{"compound": "Al1 Cu1 O4 Si1", "space_group": "I2_12_12_1", "system": "under 3 GPa pressure", "method": "rev-vdW-DF2", "remark": "doubtful", "hole mass (harmonic mean over directions) [m_e]": 5.140}
{"compound": "Bi2 Fe1 O6 Ru1", "space_group": "C2/m", "method": "DFT (PBEsol)", "mean distance from the Ru site to its 6 nearest neighbours [Å]": 1.966}
{"compound": "B3Sb2As", "space_group": "Imm2", "system": "+0.75% biaxial strain in the (001) plane", "method": "MACE-MPA-0 (machine-learned potential)", "volume [Å³ per atom]": 17}
{"compound": "Hf1 Te5", "space_group": "Cmcm", "experiment": "volume 32.95 Å³/atom (diffraction)", "method": "PBE+D3(BJ)", "volume [Å³ per atom]": 32}
{"compound": "Cd2 Pd1", "space_group": "I4/mcm", "method": "DFT (PBEsol)", "lowest optical phonon at the zone centre (negative if imaginary) [cm⁻¹]": 61.31}
{"compound": "Mo1 W3", "space_group": "P2/m", "method": "PET-OMAD-S (machine-learned potential)", "energy of formation [eV per atom]": 0.0}
{"compound": "Au4NBr", "space_group": "P-43m", "method": "DFT (PBEsol)", "energy of formation [eV per atom]": 0.6}
{"compound": "La3CeO4", "space_group": "Amm2", "system": "at 15 GPa", "method": "DFT (PBE)", "volume [Å³ per atom]": 19}
{"compound": "ZnS", "space_group": "P63/mmc", "system": "started as P63/mmc", "experiment": "ZnS (β, F-43m): band gap 3.66 eV", "method": "HSE06@PBE", "calculated smallest direct gap [eV]": 2.838}
{"compound": "TaNb2V2N5", "space_group": "R3m", "system": "at 2 GPa", "method": "DFT (PBE)", "change in volume [%]": -0.641}
{"compound": "cinnabar CdTe", "space_group": "P3_121", "system": "using the HgTe cell parameters", "method": "DFT (PBEsol)", "mean distance to the nearest neighbour [Å]": 2.800, "mean distance from the Cd site to its 2 nearest neighbours [Å]": 2.800}
{"compound": "Al2 O6 Sc1 Y1", "space_group": "P-3m1", "method": "GW (G₀W₀@PBE)", "calculated band gap [eV]": 5.8}